First-principles data

| Formula | Space group | Method | Remark | Result | expt. |
|---|---|---|---|---|---|
| CsYTe2 | R-3m | HSE06 | - | computed smallest direct band-gap energy Eg,dir 2.44 eV | - |
| CsSrAsO4 | Cmcm | r2SCAN | - | computed smallest direct band-gap energy Eg,dir 4.13 eV | - |
| CdHfF6 | Fm-3m | HSE06 | - | computed smallest direct band-gap energy Eg,dir 8.34 eV; density 4.42 g/cc | - |
| Ca2(CN2)I2 | C2/m | HSE06 | - | computed smallest direct band-gap energy Eg,dir 4.95 eV | - |
| BaSr4CaO6 | Pmmm | HSE06 | - | computed smallest direct band-gap energy Eg,dir 4.02 eV; density 4.99 g/cc; E_hull (compound itself excluded from the hull) 43 meV atom⁻¹ | - |
| brannerite-type MgV2O6 | C2/m | HSE06 | - | computed smallest direct band-gap energy Eg,dir 4.07 eV | - |
| Rb2ScInO4 | I-4 | HSE06 | - | computed smallest direct band-gap energy Eg,dir 4.50 eV | - |
| LiBaP | P4/nmm | HSE06 | - | computed smallest direct band-gap energy Eg,dir 0.80 eV | - |
| LiAuS | Cmme | HSE06 | - | computed smallest direct band-gap energy Eg,dir 2.76 eV | - |
| CsMnBi | P4/nmm | HSE06 | - | computed smallest direct band-gap energy Eg,dir 1.27 eV | - |
| LaVO4 | P21/c | HSE06 | - | computed smallest direct band-gap energy Eg,dir 5.25 eV | - |
| SrDyAlO4 | I4mm | HSE06 | 4f levels left out | computed smallest direct band-gap energy Eg,dir 5.58 eV | - |
| CsCl·3H2O | P-6 | HSE06 | - | computed smallest direct band-gap energy Eg,dir 6.75 eV | - |
| CuBe2BS4 | Pc | r2SCAN | - | computed smallest direct band-gap energy Eg,dir 2.72 eV | - |
| alpha-cristobalite GaPO4 | - | r2SCANh | - | computed smallest direct band-gap energy Eg,dir 6.39 eV; density 3.25 g/cc | density = 3.26 g/cm³ (orthorhombic (pseudotetragonal), metastable modification, X-ray density); GaPO4 (P3121): band gap = 7.1 eV |
| Ba6CdSn3Nb2O18 | I4/m | HSE06 | - | computed smallest direct band-gap energy Eg,dir 3.16 eV; computed band-gap energy (incl. SOC) 3.16 eV | - |
| SbBrF2 | Ama2 | HSE06 | - | computed smallest direct band-gap energy Eg,dir 4.47 eV | - |
| YGaSb2O8 | P2/c | HSE06 | - | computed smallest direct band-gap energy Eg,dir 3.67 eV; density 6.38 g/cc | - |
| RbSnBr3 | R3c | HSE06 | - | computed smallest direct band-gap energy Eg,dir 2.72 eV | - |
| half-Heusler HfCoBi | F-43m | HSE06 | - | computed smallest direct band-gap energy Eg,dir 2.02 eV | - |
| CdCl | C2/m | HSE06 | - | computed smallest direct band-gap energy Eg,dir 3.02 eV | - |
| YAs2O4Cl | Amm2 | r2SCAN+rVV10 | - | computed smallest direct band-gap energy Eg,dir 3.42 eV | - |
| Rb2NaYI6 | Fm-3m | HSE06 | - | computed smallest direct band-gap energy Eg,dir 4.13 eV | - |
| LiBeB4N5 | Cmcm | HSE06 | - | computed smallest direct band-gap energy Eg,dir 5.37 eV | - |